Computed values

Calculations on Sn3Mg4GeAs8 (P1, #1) with DFT (PBEsol) yield a directional harmonic mean hole mass ⟨1/mh*⟩⁻¹ of 0.172 mₑ.
With SCAN, we obtain for AlAuNb (P63/mmc, #194) a mean atomic volume of 16.4 Å³/atom.
With r2SCAN meta-GGA, we obtain for PdRuCr6 (Pm-3, #200) a formation enthalpy of 0.39 eV per atom.
Calculations on Mg2Al2Se5 (P-3m1) (+4.5% shear strain between [1-100] and [0001]) with PET-OMat-S+D3(BJ) (machine-learned potential) yield an E_strain of 0.955 meV/atom and a shear stress component of 0.234 GPa.
Calculations on BaIrF6 (R-3m) (+3% uniaxial strain along [11-20]) with DFT (PBEsol) yield a mean atomic volume of 14.7 Å³/atom. Experiment gives unstrained BaIrF6 (R-3) a volume of 14.38 Å³/atom (293 K, diffraction).
Calculations on PdCoIr2Si2 (P3m1, #156) (-3% biaxial strain in the (0001) plane) with r2SCAN meta-GGA yield an a of 3.917 Å, a unit-cell edge length c of 11.74 Å, a density of 12.90 g/cm3, a mean distance to the closest neighbouring atom of 2.392 Å, a d_min(Co–first shell) of 2.281 Å and a longest Co bond length in the first coordination shell of 2.910 Å.
With PET-OMat-S (machine-learned potential), we obtain for Co2Ag2Cu (I4mm) a formation enthalpy of 0.17 eV per atom.
Calculations on Ta3TiMn8Al4 (Pm-3m) with DFT (PBEsol) yield a total magnetic moment per atom of 0.56 μ_B/atom.
With WC, we obtain for Ta2Se3 (P21/m, #11) a near-Fermi-level density of states (DOS, window half-width ≈ 0.2 eV) of 0.434 states/eV per atom.
With BEEF-vdW, we obtain for Pb2Ir (Fm-3m, #225) a compression modulus of 74 GPa.
With r2SCAN meta-GGA, we obtain for Sn2Ge5Te7 (R-3m, #166) (-1% uniaxial strain along [0001]) a mean atomic volume of 28.1 Å³/atom.
With DFT (PBEsol), we obtain for AlCu2Eu (R-3m, #166) a lowest optical phonon frequency at Γ (imaginary shown as negative) of 85.31 cm-1.
Calculations on Pd4Ni2Ge3 (Amm2, #38) (-2% biaxial strain in the (001) plane) with MACE-MPA-0 (machine-learned potential) yield an E_strain of 3.542 meV/atom and a mean in-plane normal stress in the tension-positive convention of -1.822 GPa.
Calculations on Zn2RbBr5 (C2, #5) with PET-MAD-S 1.6 (machine-learned potential) yield a mean atomic volume of 32.7 Å³/atom.
Calculations on Ti5SSe9 (P3m1, #156) with DFT-LDA (remark: doubtful: it includes the strain energy of another functional's geometry) yield a formation enthalpy of -1.16 eV per atom.
With HSE06 hybrid DFT, we obtain for Cd3HgZn4Te8 (R3m) a formation enthalpy of -0.54 eV per atom.
With rVV10, we obtain for C18H4Br4N4S4 (P-1) a lowest optical phonon frequency at Γ (imaginary shown as negative) of 35.99 cm-1.
With r2SCAN meta-GGA, we obtain for AgYS2 (C2/m, #12) an a of 14.90 Å, a b of 4.028 Å, a unit-cell edge length c of 6.969 Å, a density of 4.634 g/cm3, a mean distance to the closest neighbouring atom of 2.569 Å and a conventional unit cell angle β of 116.6 °.
Calculations on Hg3CdTe4 (I-42m, #121) with r2SCAN meta-GGA yield a mean atomic volume of 35.4 Å³/atom.
With HSE06+D3, we obtain for C3H9ClPb (P21/m, #11) (at 4 GPa) a calculated direct gap Eg,dir of 5.402 eV.
Calculations on AuRu4Ta (F-43m, #216) (on the lattice of TaFe4Au) with DFT (PBEsol) yield a near-Fermi-level density of states (DOS, window half-width ≈ 0.2 eV) of 1.001 states/eV per atom, a G_Hill of 162.9 GPa, an isotropic Young's modulus in the Voigt–Reuss–Hill (VRH) scheme of 448.1 GPa, a second-order elastic constant C11 of 794.9 GPa, a second-order elastic constant C12 of 499.1 GPa and a second-order elastic constant C44 of 173.8 GPa.
Calculations on Sn2Ba4Sb5 (P2/m, #10) with PET-OMat-S (machine-learned potential) yield a mean atomic volume of 36.7 Å³/atom.
With PET-OMat-S (machine-learned potential), we obtain for Ni3Pd2Fe2 (C2/m, #12) (+1.6% biaxial strain in the (001) plane) a mean atomic volume of 12.5 Å³/atom.
With HSE06 hybrid DFT, we obtain for SnBrI (Pnma, #62) (+1.5% biaxial strain in the (001) plane, other dimensions held) a calculated band-gap energy of 3.03 eV.